cubic perovskite strontium titanium oxide, 10 GPa by rSCAN -> effective mass of electrons 0.57 mₑ [observed: SrTiO3 (Pm-3m): electron mass 1.8 mₑ (roughly, a density-of-states mass, at light doping, below 9 K, from the electronic specific heat, on Nb-doped single crystals)]
In$_{2}$KCSb in No. 99, (001) biaxial strain, ε = -1.5% by DFT (r2SCAN) -> V/N 28.1 Å³ per atom
Al3PAs2 in P3m1, +0.5% biaxial strain in the (0001) plane by GW (G0W0@PBEsol) -> computed lowest direct band-gap energy E$_{dir}$ 2.913 eV
SnPbPSb in No. 160 by PBE+D3(BJ) (remark: without LO-TO splitting) -> highest-frequency Γ mode without LO–TO splitting 348 cm⁻¹
Nb$_{2}$S$_{3}$Se in No. 156 by GFN1-xTB (tight binding) (remark: without LO-TO splitting) -> highest-frequency Γ mode without LO–TO splitting 352 cm⁻¹
HgCd$_{5}$STe$_{5}$ in No. 8 by DFT (PBE) (remark: doubtful: the gap is so narrow that the bands may be inverted) -> effective mass of electrons 0.03 mₑ
Al$_{2}$AuTi$_{3}$Hf$_{3}$ in No. 38 by RPBE -> density of states at the Fermi energy 0.901 states/eV per atom
Ca$_{2}$Cl$_{3}$Br in No. 187 by PBEsol+D3(BJ) -> c$_{11}$ 26.99 GPa, c$_{12}$ 41.44 GPa, c$_{13}$ 1.58 GPa, c$_{33}$ 125.7 GPa, c$_{44}$ 3.08 GPa
PtVS$_{2}$Se$_{2}$ in No. 164, (0001) biaxial strain, ε = -1.6% by vdW-DF-cx -> DOS within ~0.4 eV of E$_{F}$ 0.448 states/eV per atom, DOS spin polarization near E$_{F}$ 58.25 %, largest atomic spin magnetic moment 1.200 μ_B
AuBe5-type Ni$_{5}$Hf, uniaxial strain ∥ [110]: +1.5% by DFT (PBE) (remark: doubtful) -> DOS spin polarization near E$_{F}$ -16.70 %, largest atomic spin magnetic moment 0.202 μ_B
molybdenum monophosphide in No. 194, (0001) biaxial strain, ε = +3% by DFT (r2SCAN) -> V/N 15.0 Å³ per atom [observed: unstrained MoP (P-6m2): volume 14.35 Å³/atom (diffraction)]
Co$_{4}$ScLiSe$_{8}$ in No. 216 by DFT (r2SCAN) -> formation energy -0.65 eV per atom